ScInN2 [Cm] was studied in DFT-PBE, where its unit-cell parameter a equals 12.62 Å, its b-axis lattice constant equals 3.567 Å, its lattice parameter c equals 6.145 Å, its crystallographic density Dx equals 5.132 g/cm³, its mean distance to the closest neighbouring atom equals 2.125 Å and its conventional unit cell angle β equals 118.5 deg.
TiTa [Cmmm] was studied in DFT-PBEsol, where its unit-cell parameter a equals 3.229 Å, its b-axis lattice constant equals 4.592 Å, its lattice parameter c equals 4.595 Å, its crystallographic density Dx equals 11.15 g/cm³, its mean distance to the closest neighbouring atom equals 2.807 Å and its d_min(Ti–first shell) equals 2.807 Å.
Within DFT (r2SCAN), ZnPtO3 [Cmcm] (external pressure of 6 GPa) is found to have a unit-cell parameter a of 3.022 Å, a b-axis lattice constant of 9.432 Å, a lattice parameter c of 7.013 Å, a crystallographic density Dx of 10.25 g/cm³, a mean distance to the closest neighbouring atom of 2.012 Å and a d_min(Zn–first shell) of 2.025 Å.
In the lab, MgSnO3 (R-3) shows a = 5.25, c = 14.09 Å (ilmenite, X-ray diffraction). Within DFT (LDA), ilmenite-type MgSnO3 is found to have a unit-cell parameter a of 5.234 Å, a lattice parameter c of 13.94 Å, a crystallographic density Dx of 5.757 g/cm³ and a mean distance to the closest neighbouring atom of 2.028 Å.
When unstrained HfC (NaCl type, Fm-3m) is measured, the density is 12.67 g/cm³ (X-ray density). Within DFT-PBE, HfC [P63mc] (-1.5% biaxial strain in the (0001) plane) is found to have a unit-cell parameter a of 3.609 Å, a lattice parameter c of 11.12 Å, a crystallographic density Dx of 10.09 g/cm³, a mean distance to the closest neighbouring atom of 2.158 Å, a d_min(C–first shell) of 2.146 Å and a distance from carbon to the furthest atom in its first coordination sphere of 2.199 Å.
InBN2 [R32] (external pressure of 12 GPa) was studied in rev-vdW-DF2, where its unit-cell parameter a equals 5.060 Å, its lattice parameter c equals 17.96 Å, its crystallographic density Dx equals 5.768 g/cm³, its mean distance to the closest neighbouring atom equals 1.609 Å, its d_min(N–first shell) equals 1.403 Å and its distance from nitrogen to the furthest atom in its first coordination sphere equals 1.528 Å.
In the lab, unstrained TeO2 (paratellurite, tetragonal, P41212) shows a = 4.81, c = 7.613 Å. In the lab, unstrained TeO2 (tetragonal 422, P41212) shows a density of 5990 kg/m³, or 5.99 g/cm³. Within DFT-PBEsol, alpha-TeO2 [P41212] (uniaxial [110] strain of -2.4%) is found to have a unit-cell parameter a of 4.750 Å, a lattice parameter c of 7.491 Å, a crystallographic density Dx of 6.274 g/cm³, a distance from oxygen to the furthest atom in its first coordination sphere of 2.128 Å and a mean lateral strain ε_lat of 0.021 %.
In experiments on Cs2NaVO4 (P21/m), a = 8.399, b = 6.247, c = 6.148 Å (diffraction, on the paper's own axes). Within PBE+U, Cs2NaVO4 [P21/m] is found to have a unit-cell parameter a of 6.196 Å, a b-axis lattice constant of 6.288 Å, a lattice parameter c of 8.429 Å and a conventional unit cell angle β of 93.20 deg.
Pt4S3Se5 [P3m1] (ε_biax = -1.6% in the (0001) plane) was studied in PBE+D3(BJ), where its unit-cell parameter a equals 3.641 Å, its lattice parameter c equals 19.43 Å, its crystallographic density Dx equals 9.463 g/cm³, its mean distance to the closest neighbouring atom equals 2.457 Å, its d_min(S–first shell) equals 2.419 Å and its distance from sulfur to the furthest atom in its first coordination sphere equals 2.420 Å.
Within DFT-PBEsol, HfTi2VO8 [P2] (+1.6% biaxial strain in the (010) plane) is found to have a unit-cell parameter a of 4.684 Å, a b-axis lattice constant of 5.423 Å, a lattice parameter c of 5.036 Å, a crystallographic density Dx of 5.885 g/cm³, a mean distance to the closest neighbouring atom of 1.889 Å and a d_min(Ti–first shell) of 1.871 Å.
Within DFT (r2SCAN), KInHf2O6 [P4/mmm] (external pressure of 2.5 GPa) is found to have a unit-cell parameter a of 4.046 Å, a lattice parameter c of 8.058 Å, a crystallographic density Dx of 7.641 g/cm³, a mean distance to the closest neighbouring atom of 2.168 Å, a d_min(In–first shell) of 2.638 Å and a distance from indium to the furthest atom in its first coordination sphere of 2.861 Å.
A sheet of Ga2TeSe was studied in DFT-PBE, where its unit-cell parameter a equals 3.980 Å, its mean distance to the closest neighbouring atom equals 2.540 Å, its thickness t measured between outermost atomic centres equals 4.922 Å, its d_min(Te–first shell) equals 2.660 Å and its distance from tellurium to the furthest atom in its first coordination sphere equals 2.660 Å.
Ge3Si5C4 [Pm] (external pressure of 5 GPa) was studied in DFT-PBE, where its unit-cell parameter a equals 4.847 Å, its b-axis lattice constant equals 2.926 Å, its lattice parameter c equals 11.21 Å, its crystallographic density Dx equals 4.248 g/cm³, its mean distance to the closest neighbouring atom equals 1.918 Å and its d_min(Si–first shell) equals 1.836 Å.
HfZr2Nb2O10 [R-3m] (-1% biaxial strain in the (0001) plane) was studied in DFT-PBE, where its unit-cell parameter a equals 3.541 Å, its lattice parameter c equals 44.57 Å, its crystallographic density Dx equals 7.275 g/cm³, its mean distance to the closest neighbouring atom equals 2.176 Å, its d_min(O–first shell) equals 2.164 Å and its distance from oxygen to the furthest atom in its first coordination sphere equals 2.517 Å.
When LiTaO3 (R3c) is measured, a = 5.153, c = 13.767 Å (powder XRD) and the density is 7.45 g/cm³ (trigonal, single crystal, 298 K). Within DFT-PBEsol, LiNbO3-type LiTaO3 is found to have a unit-cell parameter a of 5.144 Å, a lattice parameter c of 13.78 Å, a crystallographic density Dx of 7.442 g/cm³, a mean distance to the closest neighbouring atom of 1.945 Å and a closest interatomic contact involving tantalum of 1.922 Å.
Experiment gives ZnS (P63mc) a = 3.814, c = 12.46 Å (4H). Experiment gives ZnS (phase not stated) a density of 4.079 g/cm³ (300 K). 4H-ZnS was studied in DFT-PBEsol, where its unit-cell parameter a equals 3.785 Å, its lattice parameter c equals 12.39 Å, its crystallographic density Dx equals 4.208 g/cm³ and its mean distance to the closest neighbouring atom equals 2.319 Å.
ScInGaN3 [Imm2] (ε_biax = -2.4% in the (001) plane) was studied in DFT-PBEsol, where its unit-cell parameter a equals 3.296 Å, its b-axis lattice constant equals 3.307 Å, its lattice parameter c equals 14.73 Å, its crystallographic density Dx equals 5.615 g/cm³, its mean distance to the closest neighbouring atom equals 2.029 Å and its d_min(Ga–first shell) equals 1.970 Å.
WMoN2 [P3m1] (+2% biaxial strain in the (0001) plane) was studied in DFT-PBE, where its unit-cell parameter a equals 5.847 Å, its lattice parameter c equals 5.650 Å, its crystallographic density Dx equals 12.22 g/cm³, its mean distance to the closest neighbouring atom equals 2.170 Å, its d_min(N–first shell) equals 2.151 Å and its distance from nitrogen to the furthest atom in its first coordination sphere equals 2.251 Å.
Within DFT-PBEsol, TiMoN2O2 [C2/m] is found to have a unit-cell parameter a of 12.69 Å, a b-axis lattice constant of 3.722 Å, a lattice parameter c of 6.592 Å, a crystallographic density Dx of 4.549 g/cm³, a mean distance to the closest neighbouring atom of 1.846 Å and a conventional unit cell angle β of 107.1 deg.
NbMoSe4 [P-6m2] was studied in rVV10, where its unit-cell parameter a equals 3.441 Å, its lattice parameter c equals 12.82 Å, its crystallographic density Dx equals 6.375 g/cm³ and its mean distance to the closest neighbouring atom equals 2.605 Å.
W2Mo2S7Se [Cm] was studied in PBE+D3(BJ), where its unit-cell parameter a equals 25.05 Å, its b-axis lattice constant equals 3.167 Å, its lattice parameter c equals 5.482 Å, its crystallographic density Dx equals 6.754 g/cm³, its mean distance to the closest neighbouring atom equals 2.413 Å and its conventional unit cell angle β equals 102.6 deg.
MgCdZnS3 [P3m1] was studied in DFT-PBEsol, where its unit-cell parameter a equals 3.960 Å, its lattice parameter c equals 9.789 Å, its crystallographic density Dx equals 3.726 g/cm³ and its mean distance to the closest neighbouring atom equals 2.399 Å.
CoNiSi2 [Pmn21] was studied in DFT-PBE, where its unit-cell parameter a equals 3.159 Å, its b-axis lattice constant equals 5.221 Å, its lattice parameter c equals 5.801 Å, its crystallographic density Dx equals 6.033 g/cm³, its mean distance to the closest neighbouring atom equals 2.278 Å and its d_min(Co–first shell) equals 2.292 Å.
Experiment gives KI (Fm-3m) a = 7.066 Å (cubic) and a density of 3.13 g/cm³ (B1). Within DFT-PBEsol, rock-salt KI is found to have a unit-cell parameter a of 7.006 Å, a crystallographic density Dx of 3.207 g/cm³ and a mean distance to the closest neighbouring atom of 3.503 Å.
Pb5C4Ge [P3m1] (external pressure of 2 GPa) was studied in DFT (r2SCAN), where its unit-cell parameter a equals 3.821 Å, its lattice parameter c equals 16.24 Å, its crystallographic density Dx equals 9.353 g/cm³, its mean distance to the closest neighbouring atom equals 2.329 Å, its d_min(C–first shell) equals 2.260 Å and its distance from carbon to the furthest atom in its first coordination sphere equals 2.331 Å.
Within DFT-PBE, ZrWN2 [P-6m2] is found to have a unit-cell parameter a of 2.956 Å, a lattice parameter c of 5.954 Å, a crystallographic density Dx of 11.17 g/cm³ and a mean distance to the closest neighbouring atom of 2.213 Å.
Within r²SCAN+D3(BJ), CdAl2SnO6 [P-3m1] (ε_biax = +1.5% in the (0001) plane) is found to have a unit-cell parameter a of 3.201 Å, a crystallographic density Dx of 5.567 g/cm³, a mean distance to the closest neighbouring atom of 1.912 Å, a d_min(Al–first shell) of 1.697 Å and a distance from aluminum to the furthest atom in its first coordination sphere of 1.902 Å.
HfTaNb2C4 [P-6m2] (uniaxial [0001] strain of -0.75%) was studied in DFT-PBE, where its unit-cell parameter a equals 3.748 Å, its lattice parameter c equals 8.888 Å, its crystallographic density Dx equals 9.114 g/cm³, its mean distance to the closest neighbouring atom equals 2.164 Å, its d_min(Ta–first shell) equals 2.164 Å and its distance from tantalum to the furthest atom in its first coordination sphere equals 2.196 Å.
Within DFT-PBE, IrCuAl [Fmmm] is found to have a unit-cell parameter a of 4.930 Å, a b-axis lattice constant of 7.287 Å, a lattice parameter c of 9.483 Å, a crystallographic density Dx of 11.03 g/cm³ and a mean distance to the closest neighbouring atom of 2.521 Å.
Si2CGe [P-4m2] was studied in DFT-PBE, where its unit-cell parameter a equals 3.468 Å, its lattice parameter c equals 5.135 Å, its crystallographic density Dx equals 3.786 g/cm³ and its mean distance to the closest neighbouring atom equals 2.086 Å.
Within DFT-PBEsol, Al8C3Sn3 [C2/m] (external pressure of 5 GPa) is found to have a unit-cell parameter a of 21.37 Å, a b-axis lattice constant of 3.207 Å, a lattice parameter c of 6.999 Å, a crystallographic density Dx of 4.412 g/cm³, a mean distance to the closest neighbouring atom of 2.121 Å and a d_min(Sn–first shell) of 2.600 Å.
Within DFT-PBEsol, AgAsO2 [C2] is found to have a unit-cell parameter a of 9.254 Å, a b-axis lattice constant of 4.456 Å, a lattice parameter c of 6.696 Å, a crystallographic density Dx of 5.501 g/cm³, a mean distance to the closest neighbouring atom of 1.896 Å and a conventional unit cell angle β of 110.1 deg.